Computed values

Q: What does PET-OMat-S (machine-learned potential) give for neutral V_N in ZrN in P63/mmc, #194 (supercell size: 36 atoms, chemical potential limit: Zr-rich)?
A: The formation energy is -0.11 eV.

Task: estimate the PBEsol result for a (0001)-oriented surface of Mo3Sn in P63/mmc, #194 (4.7 Å thin film).
Answer: mean distance to the nearest neighbour 2.665 Å, distance between the film's outermost nuclei 3.052 Å and shortest distance between two atoms 2.589 Å

Task: estimate the PBEsol result for Mg5HgSSe5 in Cm, #8.
Answer: formation energy -1.07 eV per atom

Task: estimate the PBE result for In3AlSb3As in Pmmm, #47.
Answer: density of states within about 0.4 eV of the Fermi level 0.507 states/eV per atom

Task: estimate the SCAN result for a (110)-oriented surface of zinc blende GaAs in F-43m, #216 (8.1 Å thin film).
Answer: ionization potential 5.20 eV
As measured, it has an ionisation energy of 5.56 eV (single crystal, (110) face, cleaved surface, photoelectric yield).

Task: estimate the PBE result for 15R-ZnS.
Answer: volume 20.2 Å³ per atom
Experimentally, ZnS (R3m) has a volume of 19.85 Å³/atom (15-layer polytype, diffraction).

Q: What does PBE give for Cd2ZnSe3 in I-4m2, #119?
A: The lattice constant a is 4.250 Å, the lattice constant c is 18.22 Å, the density is 5.318 g/cm³, the mean distance to the nearest neighbour is 2.588 Å and the shortest distance between two atoms is 2.513 Å.

Task: estimate the HSE06 result for Al4As3P in P-43m, #215.
Answer: calculated band gap 2.21 eV

Task: estimate the SCAN result for a neutral Cu interstitial in Si7C in P-43m (32-atom cell) (remark: doubtful).
Answer: density of states within about 0.4 eV of the Fermi level 0.127 states/eV per atom

Q: What does rev-vdW-DF2 give for a sheet of graphite (C) in P63/mmc (2 layers)?
A: The work function is 4.45 eV.
Experimentally, C (graphene, P63/mmc) has a work function of 4.34 eV (monolayer, film).

Task: estimate the PBEsol result for Sc2Al3Ga in R-3m, #166.
Answer: formation energy -0.53 eV per atom

Q: What does PBEsol give for a (110)-oriented film of InP (thickness ≈ 8 Å, As substituted for the outermost P)?
A: The electron affinity is 3.85 eV.

Q: What does PBE give for a neutral Cu vacancy in SrCuP in P63/mmc (24-atom cell) (remark: doubtful)?
A: The density of states within about 0.4 eV of the Fermi level is 0.170 states/eV per atom.

Q: What does PBE give for La2OS2 in Pnma, #62?
A: The lattice constant a is 16.08 Å, the lattice constant b is 4.080 Å, the lattice constant c is 7.132 Å, the density is 5.081 g/cm³, the mean distance to the nearest neighbour is 2.580 Å and the shortest distance between two atoms is 2.367 Å.

Q: What does PW91 give for a (11-20)-oriented surface of AgAl in R-3m, #166 (7.4 Å thin film)?
A: The density of states within about 0.2 eV of the Fermi level is 0.342 states/eV per atom.

Task: estimate the r2SCAN+D3(BJ)-ATM result for a (001)-oriented surface of B20 AuBe (4.7 Å thin film).
Answer: surface energy 1.24 J/m²